First-principles data

Task: estimate the r2SCAN+rVV10 result for WMo3Te2Se6 [P-6m2].
Answer: slope of Eg versus pressure 59.3 meV/GPa, calculated band gap volume deformation potential -2.24 eV, calculated V(∂Eg^dir/∂V) -2.24 eV and modulus of hydrostatic compression 37.8 GPa

Q: What does r2SCAN+U give for BaCoO3 (barium cobaltite) [Cmcm]?
A: The slope of Eg versus pressure is -8.2 meV/GPa, the calculated band gap volume deformation potential is 0.45 eV, the calculated V(∂Eg^dir/∂V) is 0.08 eV, the log-log slope of magnetic moment versus volume is 0.15 and the modulus of hydrostatic compression is 55.5 GPa.

Q: What does r2SCAN+U+rVV10 give for K2Fe2Cl7 [C2/m]?
A: The slope of Eg versus pressure is 64.1 meV/GPa, the calculated band gap volume deformation potential is -0.50 eV, the calculated V(∂Eg^dir/∂V) is -0.55 eV, the log-log slope of magnetic moment versus volume is 0.00 and the modulus of hydrostatic compression is 7.7 GPa.

Task: estimate the r2SCAN+rVV10 result for C9H3F5O2 [P-1].
Answer: slope of Eg versus pressure -94.6 meV/GPa, calculated band gap volume deformation potential 1.23 eV, calculated V(∂Eg^dir/∂V) 1.11 eV and modulus of hydrostatic compression 13.0 GPa

Q: What does r2SCAN+rVV10 give for ordered In0.75Ga0.25Sb [P-43m]?
A: The slope of Eg versus pressure is 129 meV/GPa, the calculated band gap volume deformation potential is -6.07 eV, the calculated V(∂Eg^dir/∂V) is -6.07 eV and the modulus of hydrostatic compression is 47.1 GPa.

Task: estimate the r2SCAN result for AgGaCr4Se8 [F-43m].
Answer: slope of Eg versus pressure -14.9 meV/GPa, calculated band gap volume deformation potential 1.11 eV, calculated V(∂Eg^dir/∂V) 1.11 eV, log-log slope of magnetic moment versus volume 0.48 and modulus of hydrostatic compression 74.4 GPa

Task: estimate the r2SCAN+rVV10 result for rock-salt RbH [Fm-3m].
Answer: slope of Eg versus pressure -45.0 meV/GPa, calculated band gap volume deformation potential 0.58 eV, calculated V(∂Eg^dir/∂V) 0.58 eV and modulus of hydrostatic compression 12.8 GPa
In experiments on RbH (Fm-3m), the bulk modulus is 10 GPa (powder, high-pressure X-ray diffraction).

Q: What does r2SCAN+rVV10 give for SrLaAuTe2Se [Cmcm]?
A: The slope of Eg versus pressure is -10.9 meV/GPa, the calculated band gap volume deformation potential is 0.51 eV, the calculated V(∂Eg^dir/∂V) is 0.51 eV and the modulus of hydrostatic compression is 46.8 GPa.

Task: estimate the r2SCAN result for SrLaAuO3 [Cmcm].
Answer: slope of Eg versus pressure 11.2 meV/GPa, calculated band gap volume deformation potential -0.61 eV, calculated V(∂Eg^dir/∂V) -0.29 eV and modulus of hydrostatic compression 54.3 GPa

Q: What does r2SCAN+U give for K2Ni(H2P2O7)2·2H2O [P-1]?
A: The slope of Eg versus pressure is 1.9 meV/GPa, the calculated band gap volume deformation potential is -0.05 eV, the calculated V(∂Eg^dir/∂V) is -0.78 eV, the log-log slope of magnetic moment versus volume is -0.02 and the modulus of hydrostatic compression is 24.7 GPa.

Q: What does r2SCAN+U give for orthorhombic K2Co2(SO4)3?
A: The slope of Eg versus pressure is -18.3 meV/GPa, the calculated band gap volume deformation potential is 1.12 eV, the calculated V(∂Eg^dir/∂V) is 1.12 eV, the log-log slope of magnetic moment versus volume is 0.00 and the modulus of hydrostatic compression is 61.4 GPa.

Task: estimate the r2SCAN+rVV10 result for C16H14FeN6S4 [P-1].
Answer: slope of Eg versus pressure 58.4 meV/GPa, calculated band gap volume deformation potential -0.99 eV, calculated V(∂Eg^dir/∂V) -0.95 eV, log-log slope of magnetic moment versus volume -0.05 and modulus of hydrostatic compression 17.0 GPa

Task: estimate the r2SCAN+rVV10 result for Cs2OsO2Cl4 [I4/mmm].
Answer: slope of Eg versus pressure -143 meV/GPa, calculated band gap volume deformation potential 2.08 eV, calculated V(∂Eg^dir/∂V) 2.08 eV and modulus of hydrostatic compression 14.5 GPa

Q: What does r2SCAN+rVV10 give for SrLaAsS [R3m]?
A: The slope of Eg versus pressure is -43.2 meV/GPa, the calculated band gap volume deformation potential is 2.54 eV, the calculated V(∂Eg^dir/∂V) is 2.52 eV and the modulus of hydrostatic compression is 58.8 GPa.

Task: estimate the r2SCAN result for VPtSi [Pnma].
Answer: slope of Eg versus pressure -4.1 meV/GPa, calculated band gap volume deformation potential 0.74 eV, calculated V(∂Eg^dir/∂V) -1.24 eV, log-log slope of magnetic moment versus volume 1.31 and modulus of hydrostatic compression 181 GPa

Q: What does r2SCAN give for SrZn(SO4)2 [R-3]?
A: The slope of Eg versus pressure is 76.6 meV/GPa, the calculated band gap volume deformation potential is -5.06 eV, the calculated V(∂Eg^dir/∂V) is -5.76 eV and the modulus of hydrostatic compression is 66.1 GPa.

Task: estimate the r2SCAN+U result for Rb2NaTiF6 [Immm].
Answer: slope of Eg versus pressure -8.0 meV/GPa, calculated band gap volume deformation potential 0.37 eV, calculated V(∂Eg^dir/∂V) 0.36 eV, log-log slope of magnetic moment versus volume 0.02 and modulus of hydrostatic compression 46.7 GPa

Q: What does r2SCAN give for CaTeO4 (calcium tellurate) [I41/a]?
A: The slope of Eg versus pressure is 17.9 meV/GPa, the calculated band gap volume deformation potential is -1.53 eV, the calculated V(∂Eg^dir/∂V) is -1.53 eV and the modulus of hydrostatic compression is 85.3 GPa.

Task: estimate the r2SCAN+rVV10 result for In4GeSb2Te [I-42m].
Answer: slope of Eg versus pressure 116 meV/GPa, calculated band gap volume deformation potential -5.26 eV, calculated V(∂Eg^dir/∂V) -5.26 eV and modulus of hydrostatic compression 45.3 GPa

Q: What does r2SCAN give for ZnIn2S4 [I-42m]?
A: The slope of Eg versus pressure is 50.6 meV/GPa, the calculated band gap volume deformation potential is -1.99 eV, the calculated V(∂Eg^dir/∂V) is -1.99 eV and the modulus of hydrostatic compression is 39.4 GPa.

Q: What does r2SCAN+rVV10 give for Rb3PS4 (rubidium tetrathiophosphate) [Pnma]?
A: The slope of Eg versus pressure is 111 meV/GPa, the calculated band gap volume deformation potential is -2.33 eV, the calculated V(∂Eg^dir/∂V) is -2.33 eV and the modulus of hydrostatic compression is 21.1 GPa.

Q: What does r2SCAN+U+rVV10 give for Sn2WF8 [C2/m]?
A: The slope of Eg versus pressure is -103 meV/GPa, the calculated band gap volume deformation potential is 2.14 eV, the calculated V(∂Eg^dir/∂V) is 2.14 eV, the log-log slope of magnetic moment versus volume is 0.01 and the modulus of hydrostatic compression is 20.8 GPa.

Task: estimate the r2SCAN result for Y3BS6 [Cmc21].
Answer: slope of Eg versus pressure -18.4 meV/GPa, calculated band gap volume deformation potential 1.29 eV, calculated V(∂Eg^dir/∂V) 1.32 eV and modulus of hydrostatic compression 70.2 GPa

Q: What does r2SCAN+rVV10 give for MgCdGe2As4 [I-4]?
A: The slope of Eg versus pressure is 97.5 meV/GPa, the calculated band gap volume deformation potential is -6.10 eV, the calculated V(∂Eg^dir/∂V) is -6.10 eV and the modulus of hydrostatic compression is 62.5 GPa.

Q: What does r2SCAN give for Ba2GeO4 (barium orthogermanate) [Pna21]?
A: The slope of Eg versus pressure is 111 meV/GPa, the calculated band gap volume deformation potential is -7.15 eV, the calculated V(∂Eg^dir/∂V) is -7.15 eV and the modulus of hydrostatic compression is 64.5 GPa.

Task: estimate the r2SCAN result for BiP3O9 [P21/c].
Answer: slope of Eg versus pressure 44.4 meV/GPa, calculated band gap volume deformation potential -2.69 eV, calculated V(∂Eg^dir/∂V) -3.16 eV and modulus of hydrostatic compression 60.5 GPa

Task: estimate the r2SCAN+U result for Bi11Co2O20 [P1].
Answer: slope of Eg versus pressure -119 meV/GPa, calculated band gap volume deformation potential 5.43 eV, calculated V(∂Eg^dir/∂V) 5.43 eV, log-log slope of magnetic moment versus volume 0.00 and modulus of hydrostatic compression 45.5 GPa

Q: What does r2SCAN give for trigonal lithium hexafluorozirconate?
A: The slope of Eg versus pressure is 12.3 meV/GPa, the calculated band gap volume deformation potential is -0.81 eV, the calculated V(∂Eg^dir/∂V) is -0.79 eV and the modulus of hydrostatic compression is 65.4 GPa.

Task: estimate the r2SCAN+rVV10 result for CdZnTeSe [R3m].
Answer: slope of Eg versus pressure 56.5 meV/GPa, calculated band gap volume deformation potential -3.00 eV, calculated V(∂Eg^dir/∂V) -3.00 eV and modulus of hydrostatic compression 53.0 GPa

Q: What does r2SCAN give for AgInF5 [Immm]?
A: The slope of Eg versus pressure is -3.2 meV/GPa, the calculated band gap volume deformation potential is 0.24 eV, the calculated V(∂Eg^dir/∂V) is 0.24 eV, the log-log slope of magnetic moment versus volume is 0.07 and the modulus of hydrostatic compression is 74.7 GPa.

Q: What does r2SCAN+rVV10 give for dibasic lead sulfate (Pb3O2(SO4)) [P21/m]?
A: The slope of Eg versus pressure is -32.2 meV/GPa, the calculated band gap volume deformation potential is 1.39 eV, the calculated V(∂Eg^dir/∂V) is 1.11 eV and the modulus of hydrostatic compression is 43.1 GPa.

Q: What does r2SCAN+rVV10 give for Au(SeO3)Cl [P-1]?
A: The slope of Eg versus pressure is -44.2 meV/GPa, the calculated band gap volume deformation potential is 0.95 eV, the calculated V(∂Eg^dir/∂V) is 0.41 eV and the modulus of hydrostatic compression is 21.6 GPa.